Computed values

crystal & space group & theory & remark & result & experiment \\
\hline
monoclinic Y$_{2}$MnCrO$_{6}$ & No. 14 & r²SCAN+U shifted to the HSE06 gap & - & index of refraction at 589 nm approximately perpendicular to the bc-plane 2.19; real part of the refractive index for E ∥ b at 589 nm 2.24; principal index of refraction at λ = 589 nm with vibration direction 4° from c 2.26 & - \\
orthorhombic TaFeRuPt & No. 47 & r2SCAN & - & average Bader charge of Ta 1.47 e; average Bader charge of Fe 0.38 e; average Bader charge of Ru -0.58 e; average Bader charge of Pt -1.27 e & - \\
monoclinic gold(III) chloride & No. 14 & r²SCAN+rVV10 & - & Au 5d orbital occupancy per atom 9.0; normalized first moment of the occupied Au 5d projected density of states about the VBM -3.78 eV; Cl 3p orbital occupancy per atom 5.3; normalized first moment of the occupied Cl 3p projected density of states about the VBM -2.01 eV & - \\
UCs$_2$F$_8$ & Imm2, no. 44 & r2SCAN & - & density of states effective mass for electrons 33 m_0; effective density of states in the conduction band at room temperature 4.8e+21 per cm³; energy offset of the second conduction band from the first 0.03 eV; hole effective mass m$_{h}$* 45 m_0; effective hole mass for density of states calculations 26 m_0; effective density of states in the valence band at room temperature 3.4e+21 per cm³ & - \\
Ir2Zn3Sn2 & P63/mmc & r2SCAN & - & shear modulus 43.7 GPa; Young's modulus 119 GPa; Poisson's ratio 0.36; theoretical density 11 g cm⁻³; B 141 GPa; universal elastic anisotropy index 0.12 & - \\
AgAuO2 & Pmna & r2SCAN & - & Ag 4d orbital occupancy per atom 9.8; normalized first moment of the occupied Ag 4d projected density of states about the VBM -2.78 eV; Au 5d orbital occupancy per atom 8.8; normalized first moment of the occupied Au 5d projected density of states about the VBM -4.77 eV; O 2p orbital occupancy per atom 5.0; normalized first moment of the occupied O 2p projected density of states about the VBM -4.33 eV & - \\
rhombohedral Y$_{2}$InSe & No. 166 & r²SCAN+rVV10 & - & C11 110 GPa; C12 31.6 GPa; C13 60.5 GPa; C33 103 GPa; C44 61.9 GPa; C14 31.0 GPa & - \\
trigonal Pr$_{2}$GeBrCl & No. 156 & HSE06 & 4f levels left out & computed lowest direct bandgap 0.77 eV & - \\
monoclinic C$_{14}$H$_{8}$Cl$_{2}$O$_{2}$ & No. 13 & r²SCAN+rVV10 & - & ⟨V$_{Bader}$⟩(C) 9.8 Å³; ⟨V$_{Bader}$⟩(H) 5.9 Å³; ⟨V$_{Bader}$⟩(O) 16.8 Å³; ⟨V$_{Bader}$⟩(Cl) 30.7 Å³ & - \\
triclinic C$_{10}$H$_{12}$N$_{2}$O$_{2}$ & No. 2 & r²SCAN+rVV10 & - & average Bader charge of C 0.30 e; average Bader charge of H 0.10 e; average Bader charge of O -1.21 e; average Bader charge of N -0.84 e & - \\
trigonal SrScOsO$_{6}$ & No. 149 & r2SCAN & - & energy above the ground-state hull 47 meV/atom; E$_{coh}$ per atom 5.78 eV/atom; theoretical density 5.42 g cm⁻³; DFT+SOC formation energy -2.339 eV/atom & - \\
tetragonal yttrium oxytelluride & No. 139 & r²SCAN shifted to the HSE06 gap & - & computed absorption onset relative to the band gap 1.38 eV; absorption threshold for vertical transitions at α = 10 μm⁻¹ 3.21 eV; coefficient of direct absorption for 589 nm light 0.00 per μm; ideal solar cell efficiency for a 0.5 μm thick absorber with direct absorption only 2.0 % & - \\
CsTlNiI4 & P21/m & r²SCAN+U+rVV10 & - & principal component of the electric field gradient at the cesium site 3.02 ×10²¹ V/m²; asymmetry parameter of the electric field gradient at Cs 0.51; Cs NQCC (absolute value) 0.250 MHz; highest nuclear quadrupole resonance frequency of cesium 0.052 MHz; principal component of the electric field gradient at the thallium site -5.92 ×10²¹ V/m²; asymmetry parameter of the electric field gradient at Tl 0.80 & - \\
orthorhombic BiRh$_{3}$O$_{6}$ & No. 65 & r2SCAN & - & O 2p orbital occupancy per atom 4.9; band center ε_2p − E$_{F}$ of occupied O states -5.08 eV & - \\
trigonal Rb$_{3}$Hg$_{2}$ZnF$_{9}$ & No. 164 & r²SCAN+SOC & - & SOC-corrected r2SCAN band gap 1.74 eV & - \\
cubic perovskite SRO & - & r2SCAN & - & Ru local moment 1.17 μB; O local moment 0.18 μB & SrRuO3 (Pnma): ordered moment = 1.4 μB (for Ru, at a low temperature, by neutron diffraction, on a powder) \\
rhombohedral Sc$_{2}$Hf$_{2}$Ir$_{3}$ & No. 166 & r2SCAN & - & NN Hf–Ir separation 2.72 Å; NN Sc–Ir separation 2.80 Å & - \\
orthorhombic Mg$_{4}$In$_{3}$ & No. 71 & r2SCAN & - & C44 15.1 GPa; C55 23.5 GPa; C66 15.5 GPa & - \\
tetragonal FrW$_{2}$O$_{6}$ & No. 141 & r²SCAN+U & - & W local moment 0.26 μB & - \\
rhombohedral CaSc$_{3}$Pd$_{4}$ & No. 166 & r2SCAN & - & 400–700 nm absorption cross section per volume of a sphere in water in the small-particle limit 34 μm²/μm³; 700–1350 nm absorption cross section per volume of a sphere in water in the small-particle limit 5.5 μm²/μm³ & - \\
monoclinic Ba$_{3}$Au$_{3}$Zn & No. 12 & r2SCAN & - & C11 47.9 GPa; C12 25.4 GPa; C13 26.4 GPa; C22 56.2 GPa; C23 30.0 GPa; C33 46.2 GPa & - \\
hexagonal Sc$_{2}$TaB$_{6}$ & No. 191 & r2SCAN & - & Fermi-level DOS including spin-orbit effects 0.17 per eV per atom; E$_{coh}$ (SOC) 6.81 eV/atom & - \\
cubic CaLaMgGa & No. 216 & r2SCAN & - & Im ε$_{inter}$ at ħω = 0.5 eV 23; Im ε$_{inter}$ at ħω = 0.75 eV 46; Im ε$_{inter}$ at ħω = 1 eV 26; Im ε$_{inter}$ at ħω = 1.25 eV 20; Im ε$_{inter}$ at ħω = 1.5 eV 22; Im ε$_{inter}$ at ħω = 2 eV 30 & - \\
monoclinic C$_{3}$H$_{4}$KN$_{7}$O & No. 4 & r²SCAN+rVV10 & - & bulk modulus 24 GPa & - \\